InBiTe2 (R3m)
functional: rSCAN
volume: 35.5 Å³/atom

ordered Al0.5Ga1.5Se3 (Cm)
functional: GGA-PBEsol
volume: 27.4 Å³/atom

ordered GaSe0.75S1.25 (P1), (001) in-plane biaxial strain of -2.4%
functional: DFT-LDA
volume: 21.0 Å³/atom

ordered Mg0.5Cd0.5S (P3m1), [1-100] axis strained uniaxially by -3%
functional: CHGNet 0.3.0+D3(BJ) (machine-learned potential)
volume: 23.6 Å³/atom

ZnHfO3 (R3c)
functional: SevenNet-l3i5 (machine-learned potential)
volume: 11.9 Å³/atom

SrY2F8 (C2/m), [001] axis strained uniaxially by -1.5%
functional: r²SCAN
volume: 13.1 Å³/atom

In4NP2As (R3m), at 8 GPa
functional: PET-MAD-S 1.6 (machine-learned potential)
volume: 21.5 Å³/atom

ScGa2AlN4 (P-4m2), (110) in-plane biaxial strain of -2%
functional: optB88-vdW
volume: 11.9 Å³/atom

Sc4Ga7Si (Cm)
functional: r²SCAN
volume: 18.1 Å³/atom

SrMg2Sn2 (I4/mmm), -1.2% uniaxial strain along [110]
functional: GGA-PBEsol
volume: 27.4 Å³/atom

La2Pd3Ge (R-3m)
functional: r²SCAN
volume: 20.0 Å³/atom

Ta4W (R-3m)
functional: r2SCAN+SOC
volume: 17.5 Å³/atom

Na2Li2BaP2 (R-3m)
functional: r²SCAN
volume: 22.3 Å³/atom

Au3O (P-31m)
functional: CHGNet 0.3.0 (machine-learned potential)
volume: 16.5 Å³/atom

Ti3Au (Cmcm)
functional: r²SCAN
volume: 16.8 Å³/atom
expt.: Ti3Au (Pm-3m): volume 17.83 Å³/atom (diffraction)

HgHCl (P1)
functional: r2SCAN+D3(BJ)
volume: 22.9 Å³/atom

AlAsSiSe (P3m1)
functional: MACE-MPA-0+D3(BJ) (machine-learned potential)
volume: 23.8 Å³/atom

ordered Zr0.5Hf0.5N (R-3m)
functional: r2SCAN+SOC
volume: 11.8 Å³/atom

TaIr3 (P63/mmc)
functional: r2SCAN+rVV10
volume: 14.7 Å³/atom
expt.: TaIr3 (Pm-3m): volume 14.67 Å³/atom (diffraction)

bcc SF6 (Im-3m), at 4 GPa
functional: PBEsol+D3(BJ)
volume: 11.2 Å³/atom
expt.: SF6 (C2/m) at ambient pressure: volume 12.64 Å³/atom (diffraction)

HfSe (P-6m2)
functional: BEEF-vdW
volume: 19.6 Å³/atom

rutile germanium oxide (P42/mnm), (110) in-plane biaxial strain of -0.75%
functional: GGA-PBEsol
volume: 9.3 Å³/atom
expt.: unstrained GeO2 (P42/mnm): volume 9.26 Å³/atom (diffraction)

ZrTiC (C2/m)
functional: vdW-DF3-opt1
volume: 14.9 Å³/atom

SrNi2Al (R-3m)
functional: DFT-LDA
volume: 18.6 Å³/atom